Na3PO2S2 (Pbca): theory against experiment

Volume: calculated: r2SCAN meta-GGA 17.97 Å³/atom | expt.: 18.17 Å³/atom (diffraction)